revPBE run on tetragonal TaRu in P4/mmm, No. 123 finished: mean density of states in a window of roughly ±0.2 eV centred on EF = 0.963 states/eV per atom, average vF = 5.082 10⁵ m/s
PBE run on tetragonal In3PAs2 in I-4m2, No. 119 finished: G_VRH = 26.77 GPa, isotropic Young's modulus in the Voigt–Reuss–Hill (VRH) scheme = 68.50 GPa, C11 = 93.15 GPa, C12 = 22.58 GPa, C13 = 39.86 GPa, C33 = 74.74 GPa
PBEsol run on hexagonal MgCuO2 in P-6m2, No. 187 finished: ΔEf = -1.6 eV/atom
r2SCAN run on spinel CuCr2Se4 (remark: doubtful: it includes the strain energy of another functional's geometry) finished: ΔEf = -0.7 eV/atom
LDA run on Sr2HfZrO6 in I4/m (remark: without LO-TO splitting) finished: highest Γ-point phonon frequency = 827 1/cm
WC run on monoclinic Pt2AuAg in C2/m, No. 12 finished: mean density of states in a window of roughly ±0.2 eV centred on EF = 0.478 states/eV per atom
MACE-MPA-0 (machine-learned potential) run on monoclinic HfZrO4 in P2_1/c, No. 14 finished: energy per atom referenced to the R-3m structure = -42.16 meV atom⁻¹
LDA run on monoclinic Ti3PtSi4 in Pm, No. 6, -0.8% biaxial strain in the (001) plane finished: calculated energy band gap = 0.0 eV
rev-vdW-DF2 run on rhombohedral Ge2BiSbSe5 in R3m, No. 160, +1% biaxial strain in the (0001) plane (remark: doubtful: the gap is so narrow that the bands may be crossed or inverted) finished: calculated energy band gap = 0.1 eV
GFN1-xTB (tight binding) run on trigonal In5GaN6 in P31m, No. 157 finished: C44 = 25.67 GPa, ν (Hill average) = 0.325, hardness (Vickers, empirical estimate) = 4.804 GPa, longitudinal sound velocity vl (polycrystalline) = 4.485 km s⁻¹, transverse sound velocity vt of the polycrystalline aggregate = 2.284 km s⁻¹, elastic-constant Debye temperature TD = 299.2 K
PBE run on orthorhombic PbRuO3Se in Amm2, No. 38 finished: mean density of states in a window of roughly ±0.2 eV centred on EF = 0.552 states/eV per atom, degree of spin polarisation around EF = 24.18 %, maximum local spin moment = 0.928 μB
PBEsol run on tetragonal Be4SeTe3 in P-4m2, No. 115 finished: C13 = 43.25 GPa, C33 = 104.5 GPa, C44 = 52.93 GPa, ν (Hill average) = 0.226, longitudinal sound velocity vl (polycrystalline) = 4.939 km s⁻¹, transverse sound velocity vt of the polycrystalline aggregate = 2.939 km s⁻¹
PET-OMAD-S (machine-learned potential) run on trigonal Ga2BP2Sb in P3m1, No. 156 (remark: without LO-TO splitting) finished: highest Γ-point phonon frequency = 556 1/cm
PBE run on HfCo6Ge6 in P6/mmm, -0.8% uniaxial strain along [1-100] finished: strain averaged over the two transverse directions = 0.177 %
r2SCAN run on trigonal MgZnO2 in P3m1, No. 156 (remark: doubtful: it includes the strain energy of another functional's geometry) finished: energy relative to the Cmmm phase (form 1) = -30.57 meV atom⁻¹
PBE+D3(BJ) run on α-MgSO4 finished: average electron effective mass = 0.49 m₀
PET-OMAD-S (machine-learned potential) run on orthorhombic NiGe, +1.5% biaxial strain in the (001) plane, other dimensions held finished: strain energy = 6.211 meV atom⁻¹, ⟨σ∥⟩ (tension positive) = 4.879 GPa
MACE-MPA-0 (machine-learned potential) run on tetragonal SrTiO3 in P4mm, No. 99 finished: ΔEf = -3.3 eV/atom; vs measured: SrTiO3 (Pm-3m): formation enthalpy -1672.4 kJ/mol (298 K)
PBE+D3(BJ) run on hexagonal NbW3S8 in P-6m2, No. 187 finished: cell volume per atom = 18 Å3/atom
PBEsol run on Nb4WC5 in R-3m (remark: doubtful: it includes the strain energy of another functional's geometry) finished: ΔEf = -0.5 eV/atom
r2SCAN run on diamond (C) finished: cell volume per atom = 6 Å3/atom; vs measured: volume 5.67 Å³/atom (313 K, diffraction)
MACE-MPA-0 (machine-learned potential) run on Ti5Al2C3 in R-3m, +3% biaxial strain in the (0001) plane finished: cell volume per atom = 14 Å3/atom
rev-vdW-DF2 run on WMo3O12 in Pm, +5.4% shear strain between [100] and [001] finished: directionally averaged hole effective mass (harmonic mean) = 1.810 m₀, strain energy = 4.488 meV atom⁻¹, shear stress component = 2.075 GPa
PBEsol run on orthorhombic Ti2VMoN2 in Imm2, No. 44, +1% uniaxial strain along [010] finished: cell volume per atom = 12 Å3/atom
LDA run on orthorhombic CaMgMn2Bi4 in Pmm2, No. 25, at 6 GPa finished: cell volume per atom = 22 Å3/atom
LDA run on MgCd4Zn3O8 in Pm finished: directionally averaged hole effective mass (harmonic mean) = 0.266 m₀
PBEsol run on perovskite BaSnO3, -1% uniaxial strain along [111] finished: lowest ω_opt(Γ) (< 0 if imaginary) = 123.8 1/cm
LDA (VWN) run on trigonal ScGe2SbTe5 in P3m1, No. 156 finished: calculated minimum direct band gap = 0.447 eV
PBE run on β-Si3N4 in P6_3/m, No. 176, +1.2% uniaxial strain along [1-100] finished: cell volume per atom = 11 Å3/atom; vs measured: unstrained Si3N4 (P63/m): volume 10.39 Å³/atom (200 K, diffraction)
PET-OMat-S (machine-learned potential) run on hexagonal InAlO3 in P6_3/mmc, No. 194, +1% uniaxial strain along [0001], other dimensions held finished: lowest ω_opt(Γ) (< 0 if imaginary) = 89.75 1/cm
LDA run on cubic Ti2B in Fd-3m, No. 227, on the lattice of Ti2C finished: mean density of states in a window of roughly ±0.4 eV centred on EF = 0.882 states/eV per atom
PBEsol run on monoclinic SnGe5N8 in Pm, No. 6, +1.2% biaxial strain in the (001) plane finished: d_max from N to its first coordination shell = 2.029 Å, perpendicular strain ε⊥ along the (001) normal = -0.913 %